DFT results

formula & space group & case & experiment & theory & volume [Å³/atom] \\
\hline
C14H8N2Se3 & Pca21 & at 2 GPa & C14H8N2Se3 (Pca21) at ambient pressure: volume = 12.67 Å³/atom (296 K, diffraction) & r2SCAN+D3(BJ) & 11 \\
YbB₁₂ & Fm-3m, No. 225 & - & volume = 7.98 Å³/atom (110 K, diffraction) & PBEsol+D3(BJ)-ATM & 8 \\
Na₂HgGeS₄ & I-42m, No. 121 & - & - & DFT-PBEsol & 25 \\
Sc₃CdIr₄Rh₄Al₄ & P-43m, No. 215 & - & - & DFT-r2SCAN & 15 \\